Crystal; Space group; Theory; Remark; Result; experimental value
Cs₂ScGaS₄; Fddd; r2SCAN+rVV10; -; "mean Bader charge (Cs) 0.83 e; mean Bader charge (Sc) 1.76 e; mean Bader charge (Ga) 1.22 e; mean Bader charge (S) -1.16 e"; -
ZnCo(HPO₃)₂·5H₂O; P-1; r2SCAN+U; -; "bulk over shear modulus 2.48; longitudinal sound speed 4.27 km/s; transverse sound speed 2.19 km/s; mean sound speed 2.45 km/s; Debye temperature 340 K; minimum lattice thermal conductivity 1.0 W/(m K)"; -
TiVCo; Amm2; DFT (r2SCAN); -; mean interband ε2 from 800 to 2500 nm 59; -
Nb₈Sn₂Ge; C2/m; DFT (r2SCAN); -; resistivity times mean free path along worst axis 31.4 ×10⁻¹⁶ Ω m²; -
Cs₃Zr₂I₉; P6₃/mmc; r2SCAN+rVV10; -; mean electron mass 2.10 electron masses; -
Ti₃NiO; Cmcm; DFT (r2SCAN); -; "colour CIELAB (L*) 78; colour CIELAB (a*) 3; colour CIELAB (b*) 5; colour CIELAB (C*) 6"; -
C15H14O2; P-1; r2SCAN+rVV10; -; "nearest neighbours (C–H) 1.08 Å; nearest neighbours (C–O) 1.21 Å; nearest neighbours (C–C) 1.38 Å"; -
SrV₆O₁₁; Cc; r2SCAN+U; -; "hole mass (along a) 3.9 m_e; hole mass (along b) 18 m_e; hole mass (along c) 32 m_e"; -
HfZr9Sn2; P4/mmm; DFT (r2SCAN); -; "field gradient Vzz (Hf) -18.4 ×10²¹ V/m²; field gradient's asymmetry (Hf) 0.00; quadrupole coupling size (Hf) 1499 MHz; highest NQR line (Hf) 321 MHz; field gradient Vzz (Sn) 0.30 ×10²¹ V/m²; field gradient's asymmetry (Sn) 0.00"; -
Cs₂AgGdBr₆; Fm-3m; r2SCAN+rVV10; -; "energy above hull 0.0 meV/atom; cohesive energy 3.60 eV/atom; density 4.77 g/cm³"; -
ScHfPd₂Al₄; Amm2; DFT (r2SCAN); -; calculated band gap with spin-orbit coupling 0.00 eV; -
Sr₃IrC₄; C2/m; DFT (r2SCAN); -; states at the Fermi level 0.29 per eV per atom; -
Rb₃TbY₂Te₆; C2/m; r2SCAN+rVV10 shifted to the HSE06 gap; 4f levels left out; "calculated onset above band gap 0.95 eV; onset of direct absorption at 10 per μm 2.98 eV; direct absorption at 589 nm 0.00 per μm; efficiency of an ideal solar cell 0.5 μm thick by direct absorption 3.4 %"; -
CsHoSiS₄; P2₁2₁2₁; r2SCAN+rVV10; 4f levels left out; "gap slope with pressure -32.2 meV/GPa; calculated gap slope with log volume 0.93 eV; calculated least direct gap slope with log volume 0.97 eV; hydrostatic bulk modulus 28.7 GPa"; -
BaPtS₂; Cmcm; r2SCAN+rVV10; -; "energy above hull 77 meV/atom; cohesive energy 5.04 eV/atom; density 6.47 g/cm³; formation energy with spin-orbit coupling -1.398 eV/atom"; -
AgInTe₂; R3m; r2SCAN+rVV10; metallic, and in good metals electrons carry most of the heat; "bulk over shear modulus 4.00; longitudinal sound speed 3.08 km/s; transverse sound speed 1.34 km/s; mean sound speed 1.51 km/s; Debye temperature 139 K; minimum lattice thermal conductivity 0.31 W/(m K)"; "AgInTe2 (I-42d): transverse speed of sound 1.504 km/s (polycrystal, 295 K, ultrasonic pulse-echo), mean speed of sound 1.691 km/s (polycrystal, 295 K, Debye average of ultrasonic pulse-echo speeds); AgInTe2 (chalcopyrite, I-42d): Debye temperature 156 K (calorimetric, 0 K value, low-temperature specific heat); AgInTe2 (diamond-like, I-42d): longitudinal speed of sound 3.159 km/s (ceramic, ultrasonic resonance interference)"
RbCd₂ScBr₈; C2/m; r2SCAN + SOC; -; "valence spin splitting 0.00 meV; valence spin splitting coefficient α 0.00 eV Å; conduction spin splitting 0.00 meV; conduction spin splitting coefficient α 0.00 eV Å"; -
CuTe₂I; P2₁/c; r2SCAN+rVV10; -; energy of formation -0.1 eV per atom; -
Mn₃Fe₂Ti(PO₄)₆; P1; hybrid DFT (HSE06); -; "sizes of the largest moments within atomic spheres (Fe) 3.47 μB; sizes of the largest moments within atomic spheres (Mn) 3.31 μB"; -
InSb₂Se; R3m; r2SCAN+rVV10; -; "shear modulus 12.8 GPa; Young's modulus 34.4 GPa; Poisson ratio 0.34; density 6.35 g/cm³; hydrostatic bulk modulus 32.2 GPa; universal anisotropy index 0.68"; -
Hg2ReO5; P-1; r2SCAN+rVV10; -; "hole density of states mass 3.3 m_e; effective density of valence states at 300 K 1.5e+20 per cm³; distance to the next valence band 0.66 eV"; -
GaGeSbSe; P3m1; r2SCAN+rVV10; -; "electron mass (in the ab plane) 0.23 m_e; electron mass (along c) 0.13 m_e"; -
C6H12FeN8O8; P-1; r2SCAN+rVV10; -; "electron mass (along b) 0.69 m_e; electron mass (at 6° from the normal to the ab plane) 5.8 m_e"; -
Gd₃BiO₇; Cmcm; r2SCAN shifted to the HSE06 gap; -; "refractive index at 589 nm (along a) 2.20; refractive index at 589 nm (along b) 2.18; refractive index at 589 nm (along c) 2.14"; -
BaAl₄Se₇; Pc; r2SCAN + SOC; -; "valence spin splitting 0.00 meV; valence spin splitting coefficient α 0.09 eV Å; conduction spin splitting 0.00 meV"; -
La₃In₂Ga₃O₁₂; Ia-3d; DFT (r2SCAN); -; "gap slope with pressure 33.0 meV/GPa; calculated gap slope with log volume -4.93 eV; calculated least direct gap slope with log volume -4.93 eV; hydrostatic bulk modulus 149 GPa"; -
Sc5Ru4Pb; P4/mmm; DFT (r2SCAN); -; energy of formation -0.6 eV per atom; -
Bi2MgO5; P21/c; DFT (r2SCAN); -; energy of formation -1.5 eV per atom; -
K2TeCl5; Cmcm; r2SCAN+rVV10; -; "unscreened plasma energy of free electrons 2.27 eV; least unscreened plasma energy over polarisations 0.02 eV; lowest plasmon 2.52 eV; interband onset 8.21 eV; width of clear window above plasmon 5.69 eV; sunlight absorbed by an opaque piece 68 %"; -
Sc₄CoAl₃; P4/mmm; DFT (r2SCAN); -; "colour CIELAB (L*) 79; colour CIELAB (a*) -2; colour CIELAB (b*) 2; colour CIELAB (C*) 3"; -
NaLa₂InSe₄; P2/m; r2SCAN+rVV10; -; "field gradient Vzz (Na) -0.149 ×10²¹ V/m²; field gradient's asymmetry (Na) 0.66; quadrupole coupling size (Na) 0.375 MHz; highest NQR line (Na) 0.201 MHz; field gradient Vzz (In) -0.86 ×10²¹ V/m²; field gradient's asymmetry (In) 0.42"; -
ordered TiI₁.₅Br₁.₅; P-62m; r2SCAN+U+rVV10; -; net moment 0.0 μB per atom; -